We ran r2SCAN+rVV10, against HSE06's band edges on K on Sb's site in Sb16Se21S3 in P-1 and found that its EA − EV is 0.37 eV, its depth of the defect's deepest level from the nearer band edge is 0.37 eV, its defect-related photoluminescence (PL) peak energy is 0.00 eV and its classical barrier for nonradiative carrier capture is 0.01 eV. We ran HSEsol on ZnTe and found that its heat of formation is -0.58 eV atom⁻¹. In the lab, ZnTe (F-43m) shows a formation enthalpy of -119 kJ/mol (at 298 K). When ZrSeS2 in P2_1/m is calculated with optB86b-vdW, the E_exf per unit area is 22.5 meV/Å^2. When a Ca_i center in Sn3O4 in P2_1/c is calculated with the study of a defect in DD-RSH-CAM (with r2SCAN+rVV10's lattice and size correction), the defect acceptor ionization energy EA − EV from DD-RSH-CAM is 2.76 eV and the depth of the deepest CTL from the closest band edge (DD-RSH-CAM functional) is 1.39 eV.